According to r2SCAN, BaRh (No. 194) has a net magnetic moment of 0.00 μB/atom. According to PBEsol, Si: silicon with 1 Na added and 3 Si removed, in charge state −1, structure 49fe11 has an energy from the start of -0.73 eV. According to r²SCAN+rVV10, AuSbTe (No. 15) has a formation energy of -0.12 eV/atom. At the PBEsol, at 300 K with vibrations level, SrGa2B2O7 (No. 63) shows a volume at 300 K with vibrations by PBEsol of 11.72 Å³ per atom. When it is measured, the volume is 11.67 Å³/atom (diffraction). According to the study of a defect (r²SCAN, against HSE06's band edges), interstitial H in cubic BAs (F-43m) has a defect's formation energy in mid-gap, under the growth that favours it of 3.15 eV. At the r2SCAN level, Th2GaAs (No. 123) shows a net magnetic moment of 0.00 μB/atom. At the r²SCAN level, arsenic-doped WSe2 with a dopant concentration of 10^17.1 cm⁻³, annealed at 425 °C after growth at 1100 °C, an anion share of 0.3 and a hydrogen partial pressure of 10^−3.5 bar shows a log10 of the holes per cm³ of 16.99, an acceptor level of 0.0903 eV, a log10 of the solubility per cm³ of 19.96 and a supersaturation of -0.970 eV. At the r²SCAN level, GaSb incorporating 40% AlSb and 10^18 magnesium atoms per cm³, grown at 520 °C with anion share 0.5 under a hydrogen pressure of 10^−3 bar and subsequently heat-treated at 350 °C shows a log10 of the holes per cm³ of 17.95, an acceptor level of 0.0183 eV and a supersaturation of -0.409 eV.